Ni5AgIn9 in P31m, -1% biaxial strain in the (0001) plane by DFT-HSE06 (remark: doubtful) -> energy relative to the unstrained cell 2.405 meV/atom
Na₂SiS₃ in C2/m by PET-MAD-S 1.6 (machine-learned potential) (remark: without LO-TO splitting) -> highest zone-center phonon frequency 585 cm-1
CHN in I4mm by r²SCAN+D3(BJ) -> formation energy 0.28 eV/atom
BeP₂ in P2₁/c, 2.5 GPa by DFT-PBEsol -> volume 15.6 Å³/atom
Zr₄GeC₂Se in P6̄m2 by DFT-HSE06 -> density of states within about 0.2 eV of the Fermi level 0.284 states/eV per atom
Rb₅AuO₂Se in P4/mmm by WC (remark: doubtful: it includes the strain energy of another functional's geometry) -> formation energy -1.03 eV/atom
TiFe₃PtNi in Amm2 by DFT-PBEsol (remark: doubtful) -> net magnetic moment 1.05 μB/atom
C4H10 in P21/c, -1.2% biaxial strain in the (001) plane by MGGAC (remark: doubtful) -> hole mass (harmonic mean over directions) 3.214 m_e
Cd₃Be₂Se₄Te in R3m by DFT-r2SCAN -> volume 25.2 Å³/atom
BeZn₃Se₂Te₂ in Pmm2 by revM11 -> onset of strong absorption (10 per μm) 7.511 eV, reflectance at 589 nm 12.27 %, refractive index at 589 nm 2.079, extinction coefficient at 589 nm 0.000, refractive index at 193 nm 2.496, extinction coefficient at 193 nm 0.000
Zr2TiC2 in P4/mbm by DFT-PBEsol -> volume 12.6 Å³/atom
wurtzite InSb by OFR2 -> volume 34.4 Å³/atom; vs experimental value: InSb (F-43m): volume 34.12 Å³/atom (diffraction)
BeTe in F4̄3m, shear strain of +2.25% between the [110] and [001] directions by GFN1-xTB (tight binding) -> energy relative to the unstrained cell 2.522 meV/atom, shear stress 1.678 GPa
NaAc₂FeSe₆ in Fm3̄m by DFT-PBEsol -> net magnetic moment 0.24 μB/atom
AgBC₄N₄ in P4̄3m by evGW0@r²SCAN -> calculated band gap 7.88 eV
BiBr₃ in P2₁/c by PET-OMat-S+D3(BJ) (machine-learned potential) -> volume 35.4 Å³/atom; vs experimental value: BiBr3 (C2/m): volume 36.37 Å³/atom (diffraction)